Task: estimate the r²SCAN result for CCaRu3 (Pm-3m, no. 221).
Answer: formation enthalpy 0.16 eV per atom

Q: What does r2SCAN+rVV10 give for BrInLa2 (R-3m, no. 166)?
A: The density is 6.07 g/cm^3, the cohesive energy per atom is 4.19 eV per atom and the electronic density of states at the Fermi level N(EF) is 0.58 per eV per atom.

Q: What does r²SCAN give for HgO8PtV2 (C2/m, no. 12)?
A: The V/N is 13.7 Å^3/atom.

Task: estimate the PBEsol result for HfO2: the (−111) surface of monoclinic HfO2 with 2 F and 1 H added, structure cbed49.
Answer: energy difference ΔE with respect to the starting configuration 0.13 eV

Task: estimate the PBEsol result for Ge7Sn on Ge (ε = −0.5%).
Answer: magnitude of the barrier strain 2.36 %

Task: estimate the r2SCAN+rVV10 result for a (0 0 1)-oriented surface of Ba3CIr (Immm, no. 71).
Answer: work function 2.37 eV

Q: What does rev-vdW-DF2 give for zabuyelite (Li2CO3) (C2/c)?
A: The V/N is 9.8 Å^3/atom.
As measured, it has a volume of 9.74 Å³/atom (diffraction).

Q: What does PBE give for HfOs (Pm-3m)?
A: The V/N is 17.3 Å^3/atom.
In experiments on it, the volume is 16.99 Å³/atom (diffraction).

Q: What does r²SCAN give for AcB2Ir3 (P6/mmm, no. 191)?
A: The formation enthalpy is -0.60 eV per atom.

Task: estimate the r2SCAN+rVV10 result for a (1 0 0)-oriented surface of orthorhombic lanthanum indate (Pnma, no. 62).
Answer: γ_surf 1.37 J m⁻²

Q: What does r²SCAN give for B2O6RbSb (R-3, no. 148)?
A: The EST (hole) is 0.91 eV and the single-particle level of the hole polaron measured from the VBM is 2.29 eV.

Task: estimate the HSE06, with the vacuum from r2SCAN+rVV10 result for a (1 1 0)-oriented surface of CsCl-type thallium iodide (Pm-3m, no. 221).
Answer: HSE06 ionization potential 5.87 eV and EA (HSE06, most stable surface) 3.66 eV
In experiments on TlI (Cmcm), the ionisation energy is 5.6 eV (photoelectric emission) and the electron affinity is 3 eV (p-type).

Q: What does PBE give for a (1 3 0)-oriented surface of CN2Th3 (Immm, no. 71)?
A: The work function is 1.91 eV.

Task: estimate the r²SCAN result for As3SbU2 (P-4m2, no. 115).
Answer: formation enthalpy -0.83 eV per atom

Q: What does PBEsol give for Si: the Si(001) surface with 2 F added, structure 4ecd0e?
A: The energy difference ΔE with respect to the starting configuration is -0.18 eV.

Task: estimate the HSE06 result for BrCe2ClN2 (P4mm, no. 99).
Answer: formation enthalpy -1.81 eV per atom